Computed values

According to DFT-PBEsol, tetragonal NaAu2Cl3 (space group #139) has a volume of 23.2 Å³/atom. According to vdW-DF-cx, Ge (at 1 GPa) has a volume of 22.6 Å³/atom. In experiments on Ge (Fd-3m) at ambient pressure, the volume is 22.64 Å³/atom (298 K, diffraction). According to DFT-HSE06, RuZn2Pd (space group Cmmm) has a volume of 13.8 Å³/atom. At the DFT-PBEsol level, tetragonal MgCdPbZnSe4 (space group #82) (-1% uniaxial strain along [110]) shows a volume of 28.2 Å³/atom. At the DFT-HSE06 level, VTiCN (space group R3m) (at 7.5 GPa) shows a volume of 8.9 Å³/atom. According to DFT-PBEsol, orthorhombic Cs2Li2HfSe4 (space group #21) has a volume of 30.7 Å³/atom. At the optB88-vdW level, Sn2S3Te (space group Pm) shows a volume of 26.4 Å³/atom. At the DFT-PBEsol level, rhombohedral Zr3Mo3N4 (space group #155) shows a volume of 12.4 Å³/atom. According to DFT-r2SCAN, rhombohedral MgHgZn2Te4 (space group #160) has a volume of 31.5 Å³/atom. According to DFT (LDA), defect stannite ZnGa2Se4 has a volume of 22.6 Å³/atom. At the DFT-r2SCAN level, cubic SrHfF6 (space group #225) shows a volume of 21.6 Å³/atom. As measured, SrHfF6 (P21/c) has a volume of 15.94 Å³/atom (293 K, diffraction). At the vdW-DF2 level, rhombohedral Ba2NF (space group #166) (+2.4% biaxial strain in the (0001) plane) shows a volume of 25.2 Å³/atom. According to DFT-HSE06, orthorhombic Ti3Ta2NbCu3Ru3 (space group #35) has a volume of 14.8 Å³/atom. According to DFT-r2SCAN, cubic TaRuNiZn (space group #216) has a volume of 13.8 Å³/atom. According to vdW-DF3-opt2, cubic Sc3GeO (space group #221) has a volume of 16.0 Å³/atom. According to DFT-r2SCAN, Pb4SnSe3Te2 (space group R3m) has a volume of 31.1 Å³/atom.